Calculated properties

With r²SCAN+rVV10, we obtain for orthorhombic Se$_{2}$S$_{10}$ in No. 58 an O$_{2}$ uptake by weight in the first reaction step of 66.9 %.
Calculations on hexagonal Fe$_{6}$Si$_{2}$P in No. 189 with r²SCAN yield a cell volume per atom of 11.3 A^3/atom.
With HSE06, we obtain for rhombohedral Li$_{2}$BaMg$_{2}$Si$_{2}$ in No. 166 a theoretical band gap E$_{g}$ of 0.00 eV.
Calculations on monoclinic Ag$_{3}$Hf$_{2}$F$_{14}$ in No. 12 with PBE yield a site magnetic moment (max.) of 0.55 μ_B, a saturation magnetization of 0.00 T and an energy gain of the FM state over the most stable alternative spin configuration of -16 meV per magnetic atom.
Calculations on orthorhombic BaPt$_{4}$Au in No. 65 with r²SCAN yield a ΔH$_{f}$ of -0.53 eV per atom.
With r²SCAN+U, we obtain for trigonal NaSiBO$_{4}$ in No. 147 a cell volume per atom of 10.1 A^3/atom. Experimentally, NaSiBO4 (P63) has a volume of 10.25 Å³/atom (diffraction).
Calculations on tetragonal Ta$_{4}$Re$_{2}$AlGe in No. 123 (spin polarisation off) with r²SCAN yield a D$_{calc}$ of 15.25 g/cm³, an E$_{coh}$ of 6.84 eV per atom and a density of states at the Fermi energy of 0.80 per eV per atom.
With r²SCAN, we obtain for rhombohedral Y$_{2}$ZrO$_{4}$S in No. 166 a K$_{0}$ of 156 GPa.
With PBE, we obtain for tetragonal NaB$_{3}$S in No. 127 a ΔH$_{f}$ of -0.35 eV per atom.
Calculations on monoclinic germanium tetrachloride in No. 14 with r²SCAN+rVV10 yield a cell volume per atom of 28.1 A^3/atom. In the lab, GeCl4 (P21/c) shows a volume of 29.76 Å³/atom (193 K, diffraction).
With r²SCAN, we obtain for orthorhombic KB$_{2}$H$_{7}$ in No. 19 a cell volume per atom of 10.6 A^3/atom.
With HSE06, we obtain for orthorhombic KLi$_{2}$As in No. 59 a magnetization M of 0.00 Bohr magnetons per atom.
With r²SCAN+D4, we obtain for monoclinic copper(II) chloride in No. 15 a site magnetic moment (max.) of 0.57 μ_B, a saturation magnetization of 0.00 T and an energy gain of the FM state over the most stable alternative spin configuration of -2 meV per magnetic atom. As measured, CuCl2 (monoclinic layered, C2/m) has an ordered moment of 0.5 μB (for Cu, 2 K, neutron powder diffraction).
With PBEsol, we obtain for orthorhombic CuBS$_{2}$ in No. 21 a cell volume per atom of 13.8 A^3/atom.
With r²SCAN, we obtain for Zr5ZnGe3 in P63/mcm a magnetization M of 0.00 Bohr magnetons per atom.
Calculations on cubic Li$_{2}$GdPb$_{6}$ in No. 216 with r²SCAN yield a cell volume per atom of 27.9 A^3/atom.
Calculations on orthorhombic Na$_{2}$CdO$_{2}$ in No. 30 with r²SCAN yield a cell volume per atom of 14.3 A^3/atom.
With r²SCANh, we obtain for triclinic Li$_{3}$Cr$_{2}$O$_{5}$ in No. 1 an electronic band gap (r2SCANh hybrid meta-GGA) of 1.29 eV and a r²SCANh direct–fundamental gap difference of 0.05 eV.
Calculations on orthorhombic cesium niobate in No. 57 with a learned potential, which relaxed it where DFT didn't yield a volume from machine-learning force field relaxation without DFT refinement of 19.04 A^3/atom, an E$_{form}$ (relaxed and evaluated with an ML potential) of -2.624 eV per atom and an energy above hull (E$_{hull}$) from relaxation with only a machine learning interatomic potential of 105 meV per atom.
Calculations on BaFeTeO6 in C2221 with PBEsol+DMFT at 600 K yield a magnetic-ion contribution to the states at the poorer edge of that gap of 40 %.
Calculations on orthorhombic Rb$_{3}$CrS$_{4}$ in No. 42 with r²SCAN yield a ΔH$_{f}$ of -1.11 eV per atom.
Calculations on cubic NaNiGe in No. 198 with r²SCAN yield a magnetization M of 0.00 Bohr magnetons per atom.
With r²SCAN, we obtain for Na5VO4F2 in P21/c an ε$_{∞}$ (r2SCAN) of 2.28.
With r²SCAN+rVV10, we obtain for trigonal Cs$_{6}$Fe$_{4}$O$_{7}$Se$_{2}$ in No. 164 a theoretical band gap E$_{g}$ of 2.32 eV.